Crystal, Space group, System, Method, Result, experiment
Hg1 Pb2 S5 Sn2, No. 8, +0.75% biaxial strain in the (010) plane, r²SCAN+rVV10, calculated lowest direct band-gap energy E_dir 0.684 eV, -
Se, No. 154, -, r²SCANh, calculated lowest direct band-gap energy E_dir 1.976 eV, "Se (β, P21/c): band gap = 1.74 eV"
Ba1 Hf1 S3, No. 65, -, HSE06, calculated lowest direct band-gap energy E_dir 1.710 eV, -
Cd1 Hg2 Se5 Zn2, No. 160, +1.2% biaxial strain in the (0001) plane, r2SCAN, calculated lowest direct band-gap energy E_dir 0.298 eV, -
Li2PbGeCl6, R3, -, LDA, calculated lowest direct band-gap energy E_dir 3.550 eV, -
Hg2 Pb5 S4 Se3, No. 160, -, LDA, calculated lowest direct band-gap energy E_dir 0.378 eV, -
As1 N6 Sb1, No. 146, +1% uniaxial strain along [11-20], HSE06, calculated lowest direct band-gap energy E_dir 1.904 eV, -
NaSbSe2, R-3m, "+1.5% biaxial strain in the (11-20) plane, other dimensions held", HSE06, calculated lowest direct band-gap energy E_dir 1.489 eV; strain energy E_s 3.213 meV/atom; direction-averaged in-plane stress σ_ip (positive for tension) 1.283 GPa, "unstrained NaSbSe2 (Fm-3m): band gap = 1.3 eV (298 K, approximate)"
KHCl2, C2/c, -, DD-RSH-CAM, calculated lowest direct band-gap energy E_dir 9.523 eV, -
orthorhombic-I ZrO2, -, -, HSE06, calculated lowest direct band-gap energy E_dir 5.519 eV, "ZrO2 (monoclinic, P21/c): smallest direct gap = 5.3 eV (electron energy loss spectroscopy)"
chalcopyrite CuAlSe2, -, -1% biaxial strain in the (100) plane, r2SCAN, calculated lowest direct band-gap energy E_dir 1.539 eV, "unstrained CuAlSe2 (chalcopyrite, I-42d): band gap = 2.7 eV (direct)"
chalcopyrite MgSiAs2, -, -, MS-B86bl, calculated lowest direct band-gap energy E_dir 1.522 eV, optical gap = 1.83 eV (at an unstated temperature)
Ge1 O8 Sn1 Zn4, No. 216, -, r2SCAN, calculated lowest direct band-gap energy E_dir 1.670 eV, -
B2 Ge1 Mg1 O6, No. 148, +1.5% biaxial strain in the (11-20) plane, TASK, calculated lowest direct band-gap energy E_dir 6.271 eV, -
K1 P1 Sr1, No. 166, -, PBE0-1/3, calculated lowest direct band-gap energy E_dir 2.467 eV, -
Ge1 I4 In2, No. 12, on the lattice of In2SnI4, HSE06, calculated lowest direct band-gap energy E_dir 2.236 eV, -
As1 Ga1 In2 Sb2, No. 115, at 6 GPa, HISS, calculated lowest direct band-gap energy E_dir 1.008 eV, -
HgZn4S3Te2, Imm2, -, HSE06, calculated lowest direct band-gap energy E_dir 1.279 eV, -
O7 Si2 Sr1 Zr1, No. 5, -, PBEsol, calculated lowest direct band-gap energy E_dir 4.834 eV, -
Al2 Ba1 Se4, No. 40, -, HSE06, calculated lowest direct band-gap energy E_dir 3.565 eV, -
GeSi2, I41/amd, +2.4% biaxial strain in the (001) plane, HSE06, calculated lowest direct band-gap energy E_dir 0.678 eV, -
B3 Ga1 N3 P1, No. 160, -, HSE12s, calculated lowest direct band-gap energy E_dir 2.213 eV; orientationally averaged effective hole mass (harmonic average) 0.341 m₀, -
Ag1 As2 Ba2 Li1, No. 187, -, HSE06, calculated lowest direct band-gap energy E_dir 1.102 eV, -
Hf1 Pt1 S6 Zr1, No. 8, -, evGW0@r²SCAN, calculated lowest direct band-gap energy E_dir 2.166 eV, -